ZnSiPAs in Cc / TASK / computed band gap: 1.87 eV
rhombohedral Sc4Tl4Te7Se in R3m / r²SCAN / computed band gap: 0.18 eV
trigonal W2VS5Te in P3m1 / r²SCAN / computed band gap: 0.00 eV
Sc3Ti3P2As3Sb in Cm / PBEsol+DMFT / computed band gap: 0.00 eV
monoclinic C28H14O6 in P2_1/c, at 4 GPa / r²SCANh / computed band gap: 0.99 eV
rhombohedral TaSe2 in R-3m / HSEsol / computed band gap: 0.00 eV; vs lab value: TaSe2 (P63/mmc): band gap 0 eV (a metal, no gap)
pseudowollastonite-type SrSiO3, +2.4% uniaxial strain along [010], other dimensions held / B3PW91 / computed band gap: 6.65 eV
monoclinic NbMo2S3Se3 in Cm / r²SCAN+D3(BJ) / computed band gap: 0.00 eV
rhombohedral Sc3N in R-3c, -1.5% biaxial strain in the (10-10) plane / HSE06 / computed band gap: 0.00 eV
cubic Mo3Au in Pm-3n / HSE03 / computed band gap: 0.00 eV
Fe6InGaB in P-6, no spin / HISS / computed band gap: 0.00 eV
triclinic ordered Hf0.125Ti0.875O2 in P1 / HSE06 / computed band gap: 3.94 eV
tetragonal ZrAgPb in I4/mmm / WC / computed band gap: 0.00 eV
orthorhombic MnGaB in Cmmm / optB86b-vdW / computed band gap: 0.00 eV
Zr2Co2Li in Immm / PBEsol / computed band gap: 0.00 eV
Co7Ni5 in Pmm2 / HSE12s / computed band gap: 0.00 eV
trigonal CsLiAg4Bi2 in P3m1 / optPBE-vdW / computed band gap: 0.00 eV
monoclinic C2HgN2Se2 in P2_1/c / HSE06+D3 / computed band gap: 3.33 eV
orthorhombic TiNiSi2 in Pmn2_1 / HSE06 / computed band gap: 0.00 eV
monoclinic BaCF in C2/m, +3% shear strain between [100] and [010] / LDA / computed band gap: 3.09 eV
monoclinic Ag2ZnSnSTe3 in Cm, -2% biaxial strain in the (001) plane / r²SCAN (remark: doubtful: so small a gap may close between the k-points) / computed band gap: 0.05 eV
C6H11Cl3O2 in P21/c, at 4 GPa / DD-RSH-CAM / computed band gap: 9.28 eV
rhombohedral Na4CdAs2 in R-3m / evGW@r²SCAN / computed band gap: 1.70 eV
orthorhombic CdSnAs2 in Ama2, +0.75% biaxial strain in the (001) plane / r²SCAN / computed band gap: 0.00 eV; vs lab value: unstrained CdSnAs2 (chalcopyrite, I-42d): band gap 0.26 eV